According to r2SCAN, MgCu2-type Al2Lu has a density of states within about 0.2 eV of the Fermi level of 0.533 states/eV per atom, a Drude plasma energy (mean over directions) of 4.309 eV and a resistivity times mean free path, ρλ (mean over directions) of 14.32 10⁻¹⁶ Ω m².
According to PET-OMAD-S (machine-learned potential), tetragonal AgNiMg2Sb2 [P-4m2, #115] has a shear modulus (Hill average) of 35.05 GPa, a Young's modulus (Hill average) of 90.44 GPa, a highest zone-centre vibration of the computed cell of 243.6 cm⁻¹, a Poisson's ratio (Hill average) of 0.290, a longitudinal speed of sound in a polycrystal of 4.348 km/s and a transverse speed of sound in a polycrystal of 2.364 km/s.
At the LDA level, ScInAlN3 [P3m1] (remark: doubtful: it includes the strain energy of another functional's geometry) shows an energy of formation of -1.42 eV per atom.
According to rSCAN, half-Heusler NiScSb (+1% biaxial strain in the (111) plane) has a volume of 18.9 Å³ per atom.
At the PBEsol level, 2H delafossite InCuO2 (at 8 GPa) shows a lattice constant a of 3.224 Å, a lattice constant c of 11.50 Å, a density of 6.752 g/cm³, a mean distance to the nearest neighbour of 1.889 Å, a shortest distance from Cu to its first shell of neighbours of 1.803 Å and a longest distance from Cu to its first shell of neighbours of 1.803 Å.
At the r2SCAN level, rock-salt ScAs (at 10 GPa) (remark: without LO-TO splitting) shows a top optical phonon of 284 cm⁻¹.
According to B3LYP, w-BAs has a theoretical band gap of 2.48 eV. In the lab, BAs (cubic (zinc blende), F-43m) shows a band gap of 1.82 eV (single crystal, 300 K, UV-visible absorption).
At the optB86b-vdW level, rhombohedral GaInN2 [R-3m, #166] (on the lattice of ScGaN2) shows a mean electron mass of 0.29 electron masses.
At the PBEsol level, cubic Li3CsF4 [Pm-3m, #221] shows an energy of formation of -2.31 eV per atom.
At the PET-OMat-S (machine-learned potential) level, cubic Hf3SiN4 [Pm-3m, #221] shows an energy of formation of -1.21 eV per atom.
According to HSE06@PBE, cubic MgCa3S4 [Pm-3m, #221] has a theoretical band gap of 3.06 eV.
According to PET-OMAD-S (machine-learned potential), ZrTiN2 [R-3m] has a shear modulus (Hill average) of 135.4 GPa, a Young's modulus (Hill average) of 342.4 GPa, an elastic constant C11 of 411.9 GPa, an elastic constant C12 of 135.0 GPa, an elastic constant C13 of 181.4 GPa and an elastic constant C33 of 362.8 GPa.